First-principles data

With PET-OMAD-S (machine-learned potential), we obtain for ScYAl2N4 (P2/m) (remark: without LO-TO splitting) a top zone-centre optical mode of 678 cm-1.

Calculations on ZnZr3N4 (I4/mmm) with PBEsol (remark: without LO-TO splitting) yield a top zone-centre optical mode of 542 cm-1.

With HSE06, we obtain for Nb2PtSi2 (Immm) (remark: without LO-TO splitting) a top zone-centre optical mode of 518 cm-1.

With PET-OMat-S (machine-learned potential), we obtain for Ti2CuGe (P4/mmm) (on the lattice of Ti2CuSn) (remark: without LO-TO splitting) a top zone-centre optical mode of 267 cm-1.

With SevenNet-l3i5 (machine-learned potential), we obtain for lead(II) telluride (PbTe) (P63/mmc) (+0.8% uniaxial strain along [11-20]) (remark: without LO-TO splitting) a top zone-centre optical mode of 97 cm-1. In experiments on unstrained PbTe (rocksalt, Fm-3m), the highest zone-centre phonon is 25.81 cm⁻¹ (single crystal, 100 K, inelastic neutron scattering).

Calculations on AcAgOS (P4/nmm) (on the lattice of AcAgOSe) with PBEsol (remark: without LO-TO splitting) yield a top zone-centre optical mode of 424 cm-1.

With EAM (force field), we obtain for L12 ZrPt3 (-1.5% biaxial strain in the (001) plane) (remark: without LO-TO splitting) a top zone-centre optical mode of 181 cm-1.

With EAM (force field), we obtain for Ti5MoCo4 (P4/mmm) (-0.75% biaxial strain in the (110) plane) (remark: without LO-TO splitting) a top zone-centre optical mode of 281 cm-1.

With r2SCAN+D3(BJ), we obtain for Ba2LaSbO6 (Fm-3m) (remark: without LO-TO splitting) a top zone-centre optical mode of 760 cm-1.

With PBEsol, we obtain for BaNiO2 (Cmcm) (remark: without LO-TO splitting) a top zone-centre optical mode of 596 cm-1.

Calculations on CsInMo2O8 (P-3m1) (on the lattice of RbInMo2O8) with PBEsol (remark: without LO-TO splitting) yield a top zone-centre optical mode of 980 cm-1.

Calculations on FeRh2In (P4/mmm) (at 12 GPa) with r²SCAN (remark: without LO-TO splitting) yield a top zone-centre optical mode of 268 cm-1.

Calculations on TaWSi2C4 (P3m1) with PBEsol (remark: without LO-TO splitting) yield a top zone-centre optical mode of 785 cm-1.

With r²SCAN, we obtain for MgTiRuIr (F-43m) (+2% biaxial strain in the (111) plane, other dimensions held) (remark: without LO-TO splitting) a top zone-centre optical mode of 336 cm-1.

Calculations on CaTiPt2Sn (I-4m2) with HISS (remark: without LO-TO splitting) yield a top zone-centre optical mode of 245 cm-1.

With r2SCAN+D3(BJ), we obtain for Zn5S2Se2Te (R3m) (remark: without LO-TO splitting) a top zone-centre optical mode of 336 cm-1.